| Formula | Space group | System | Method | Remark | Result | measured |
|---|---|---|---|---|---|---|
| In2TiF6 | C2/m | - | GGA-PBEsol | doubtful | c lattice constant 6.749 angstrom | - |
| powellite (calcium molybdenum oxide) | - | +1% biaxial strain parallel to (110) | HSE | - | c lattice constant 11.57 angstrom; density 4.168 g/cm³; mean nearest-neighbour distance 1.881 angstrom; minimum first-shell distance around O 1.762 angstrom; maximum first-shell bond length around oxygen 1.765 angstrom; perpendicular strain ε⊥ along the (110) normal -0.724 % | unstrained CaMoO4 (I41/a): a = 5.222, c = 11.425 Å (diffraction); unstrained CaMoO4 (tetragonal, I41/a): density = 4.35 g/cm³ (298 K) |
| AlB2-type hafnium diboride | - | +1.5% biaxial strain parallel to (10-10) | r²SCAN | - | c lattice constant 3.533 angstrom; density 10.93 g/cm³; mean nearest-neighbour distance 2.042 angstrom; minimum first-shell distance around Hf 2.525 angstrom; maximum first-shell bond length around hafnium 2.542 angstrom; perpendicular strain ε⊥ along the (10-10) normal -0.424 % | unstrained HfB2 (P6/mmm): a = 3.142, c = 3.476 Å, density = 11.19 g/cm³ |
| TiAu2 | I4/mmm | ε_[100] = +1.6%, uniaxial | r²SCAN | - | c lattice constant 8.582 angstrom; density 14.50 g/cm³; mean nearest-neighbour distance 2.808 angstrom; minimum first-shell distance around Au 2.808 angstrom; maximum first-shell bond length around gold 2.880 angstrom; avg. transverse strain εT -0.811 % | unstrained TiAu2 (C11b, I4/mmm): a = 3.419, c = 8.514 Å |
| Ba2LaTaO6 | R-3 | ε_[1-100] = +0.8%, uniaxial | HSE | - | c lattice constant 14.87 angstrom; density 7.115 g/cm³; mean nearest-neighbour distance 2.179 angstrom; avg. transverse strain εT -0.355 % | - |
| In4GaAs3Sb2 | R3m | +1.5% biaxial strain parallel to (11-20) | r²SCAN | - | c lattice constant 54.76 angstrom; density 5.412 g/cm³; mean nearest-neighbour distance 2.671 angstrom; minimum first-shell distance around In 2.655 angstrom; maximum first-shell bond length around indium 2.860 angstrom; perpendicular strain ε⊥ along the (11-20) normal -1.085 % | - |
| trigonal barium silicide | P-3m1 | -1.5% biaxial strain parallel to (10-10) | r²SCAN | - | c lattice constant 5.297 angstrom; density 4.278 g/cm³; mean nearest-neighbour distance 2.710 angstrom; minimum first-shell distance around Ba 3.292 angstrom; maximum first-shell bond length around barium 3.302 angstrom; perpendicular strain ε⊥ along the (10-10) normal 0.969 % | BaSi2 (high-pressure form, EuGe2 type, P-3m1): density = 4.26 g/cm³; unstrained BaSi2 (P-3m1): a = 4.047, c = 5.33 Å (experimental value quoted from Evers) |
| In2Al3N5 | R-3m | ε_[11-20] = +2%, uniaxial | r²SCAN | - | c lattice constant 37.59 angstrom; density 6.256 g/cm³; mean nearest-neighbour distance 2.090 angstrom; minimum first-shell distance around In 2.266 angstrom; maximum first-shell bond length around indium 2.291 angstrom; avg. transverse strain εT -0.423 % | - |
| Nb5Ru | P4/mmm | ε_[100] = +0.8%, uniaxial | r²SCAN | - | c lattice constant 9.818 angstrom; density 9.080 g/cm³; mean nearest-neighbour distance 2.806 angstrom; minimum first-shell distance around Nb 2.779 angstrom; maximum first-shell bond length around niobium 3.343 angstrom; avg. transverse strain εT -0.285 % | - |
| Al2NP | P-4m2 | -1.6% uniaxial strain along [100] | GGA-PBEsol | - | c lattice constant 4.928 angstrom; density 2.797 g/cm³; mean nearest-neighbour distance 2.052 angstrom; minimum first-shell distance around Al 1.967 angstrom; maximum first-shell bond length around aluminum 1.982 angstrom; avg. transverse strain εT 0.551 % | - |
| RbCeS2 | R-3m | +2.4% uniaxial strain along [1-100] | GGA-PBEsol | - | c lattice constant 22.53 angstrom; density 4.171 g/cm³; mean nearest-neighbour distance 2.959 angstrom; minimum first-shell distance around Rb 3.329 angstrom; maximum first-shell bond length around rubidium 3.345 angstrom; avg. transverse strain εT -0.534 % | unstrained RbCeS2 (alpha-NaFeO2 type delafossite, R-3m): a = 4.252, c = 22.914 Å (300 K, synchrotron x-ray and neutron powder co-refinement) |
| V3Cr2 | Fmmm | - | r²SCAN | - | c lattice constant 14.58 angstrom; density 6.896 g/cm³; average distance between Cr and its 8 nearest neighbours 2.505 angstrom | - |
| Ba2LiAuAs2 | P-6m2 | +1% biaxial strain parallel to (10-10) | r²SCAN | - | c lattice constant 9.098 angstrom; density 6.259 g/cm³; mean nearest-neighbour distance 2.918 angstrom; minimum first-shell distance around As 2.633 angstrom; maximum first-shell bond length around arsenic 2.667 angstrom; perpendicular strain ε⊥ along the (10-10) normal -0.547 % | - |
| Zn2STe | R3m | +3% biaxial strain parallel to (10-10) | r²SCAN | - | c lattice constant 20.58 angstrom; density 4.853 g/cm³; mean nearest-neighbour distance 2.436 angstrom; minimum first-shell distance around Zn 2.361 angstrom; maximum first-shell bond length around zinc 2.694 angstrom; perpendicular strain ε⊥ along the (10-10) normal -2.147 % | - |
| luzonite Cu3AsS4 | - | ε_[100] = +3%, uniaxial | r²SCAN | - | c lattice constant 10.36 angstrom; density 4.478 g/cm³; mean nearest-neighbour distance 2.273 angstrom; minimum first-shell distance around Cu 2.273 angstrom; maximum first-shell bond length around copper 2.310 angstrom; avg. transverse strain εT -1.108 % | unstrained Cu3AsS4 (luzonite, I-42m): a = 5.289, c = 10.44 Å, density = 4.4 g/cm³ |
| CaMg2Ag2 | I4/mmm | -1% biaxial strain parallel to (100) | r²SCAN | - | c lattice constant 12.44 angstrom; density 4.373 g/cm³; mean nearest-neighbour distance 2.857 angstrom; minimum first-shell distance around Ag 2.694 angstrom; maximum first-shell bond length around silver 2.788 angstrom | - |